DFT results

According to PET-OMAD-S (machine-learned potential), Ca3SiO [Imma, #74] (+2% isotropic strain within the (001) plane) has a volume of 20.9 Å³ per atom. When unstrained Ca3SiO (Pnma) is measured, the volume is 20.98 Å³/atom (diffraction). At the DFT (PBEsol) level, OsTiP [P-62m, #189] (-3% isotropic strain within the (10-10) plane) shows a total energy per atom referenced to zero strain of 38.07 meV/atom and a ⟨σ∥⟩ (tension positive) of -15.12 GPa. According to DFT (PBE), NbScO4 [P-4m2, #115] (at 4 gigapascals) has a calculated band gap Eg of 1.87 eV. In the lab, NbScO4 (monoclinic wolframite-type, P2/c) at ambient pressure shows a band gap of 4.8 eV (powder, UV-vis diffuse reflectance). According to DFT (PBEsol), InGa2P3 [I-4m2] (-3.6% uniaxial strain along [100]) (remark: doubtful) has a static relative permittivity of 13.1. At the DFT (PBE) level, NaCl-type ZrS shows a near-Fermi-level density of states (DOS, window half-width ≈ 0.2 eV) of 0.627 states/eV per atom and a ⟨vF⟩ of 8.208 10⁵ m/s. According to PBE+D3(BJ), Mo3WS8 [Pmm2] (-0.8% biaxial strain in the (010) plane) has a directionally averaged hole effective mass (harmonic mean) of 0.739 m₀, a total energy per atom referenced to zero strain of 2.218 meV/atom and a ⟨σ∥⟩ (tension positive) of -2.375 GPa. According to DFT (PBE), NbTaAl2N4O2 [P1, #1] (-2.4% uniaxial strain parallel to [100]) has a total energy per atom referenced to zero strain of 3.488 meV/atom and a uniaxial normal stress (compression negative) of -2.691 GPa. At the MACE-MPA-0 (machine-learned potential) level, Zr2BiKO6 [C2/m, #12] shows a lowest zone-centre optic mode frequency (negative when imaginary) of -58.03 1/cm. According to DFT (r2SCAN), AlScO3 [R32, #155] has a C33 of 339.3 GPa, a C44 of 108.0 GPa, a Poisson's ratio (Hill) of 0.281, a speed of sound (longitudinal, polycrystalline) of 9.644 km s⁻¹, a speed of sound (shear waves, polycrystal) of 5.322 km s⁻¹ and an elastic-constant Debye temperature TD of 817.9 K. In experiments on AlScO3 (perovskite, Pnma), the longitudinal speed of sound is 10.08 km/s (isotropic aggregate) and the transverse speed of sound is 5.72 km/s (isotropic aggregate). According to rev-vdW-DF2, ScGe2SbTe5 [P3m1, #156] (+1% isotropic strain within the (0001) plane) has a lattice parameter a of 4.258 Å, a c-axis length of 16.91 Å, a D_calc of 5.941 g/cm³, a mean distance to the closest neighbouring atom of 2.940 Å, a minimum distance from Ge to its nearest neighbors of 2.916 Å and a d_max from Ge to its first coordination shell of 3.116 Å. At the DFT (PBEsol) level, B2NSb [R3m] shows a volume of 11.9 Å³ per atom. At the DFT (PBEsol) level, SnGe [I212121, #24] (-1.6% isotropic strain within the (001) plane) shows a d_max from Sn to its first coordination shell of 2.772 Å and an εzz (z normal to the (001) plane) of 1.483 %. At the GLLB-SC level, Ge3Si3N8 [R3, #146] (-3% isotropic strain within the (0001) plane) shows an effective mass of electrons of 0.36 m₀. At the DFT (LDA) level, Sb6C5O5 [Cm, #8] shows an E_f of 0.33 eV atom⁻¹. At the MACE-MPA-0+D3(BJ) (machine-learned potential) level, Al4AsP3 [P-43m, #215] shows a calculated Vickers hardness (empirical relation) of 6.380 GPa, a speed of sound (longitudinal, polycrystalline) of 7.531 km s⁻¹, a speed of sound (shear waves, polycrystal) of 3.912 km s⁻¹ and an elastic-constant Debye temperature TD of 474.5 K. According to PET-OMat-S (machine-learned potential), Nb2Ta2AsP3 [Pmm2, #25] (+1.2% uniaxial strain parallel to [100]) has a total energy per atom referenced to zero strain of 1.599 meV/atom and a uniaxial normal stress (compression negative) of 2.586 GPa. According to DFT (PBE), ZnCdMgTe3 [P3m1, #156] (remark: doubtful) has a ⟨ε∞⟩ of 7.671 and a n_avg (long-wavelength limit, mean over directions) of 2.770. According to DFT (LDA), Ir2Co3Cr3 [P-6m2, #187] (+1.6% isotropic strain within the (0001) plane) has a lattice parameter a of 5.156 Å, a c-axis length of 3.973 Å, a D_calc of 13.02 g/cm³, a mean distance to the closest neighbouring atom of 2.465 Å, a minimum distance from Co to its nearest neighbors of 2.447 Å and a d_max from Co to its first coordination shell of 2.661 Å. According to MACE-MPA-0 (machine-learned potential), Mo2AlAgO8 [P2, #3] (-3% isotropic strain within the (001) plane) has a volume of 11.3 Å³ per atom. At the SevenNet-l3i5 (machine-learned potential) level, Ni3Pt2Co4Fe5 [P4mm, #99] (-1.5% uniaxial strain parallel to [001]) (remark: doubtful: it relaxed to a cell whose proportions differ from the given one's by over 8%) shows a volume of 11.9 Å³ per atom. At the DFT (PBE) level, Hg2Mg2Se3Te [Cm, #8] (remark: doubtful) shows a directionally averaged hole effective mass (harmonic mean) of 0.185 m₀. At the DFT (PBEsol) level, Sn3Pb2BaO9 [P4/mmm, #123] (+3% uniaxial strain parallel to [110]) shows a volume of 13.9 Å³ per atom. At the DFT (PBE) level, S [P3121, #152] shows a calculated band gap Eg of 2.39 eV. Experimentally, S (Fddd) has a band gap of 2.65 eV (direct). At the DFT (PBEsol) level, δ-SnAu (-3% isotropic strain within the (11-20) plane) shows a near-Fermi-level density of states (DOS, window half-width ≈ 0.2 eV) of 0.341 states/eV per atom, a total energy per atom referenced to zero strain of 17.49 meV/atom and a ⟨σ∥⟩ (tension positive) of -4.286 GPa.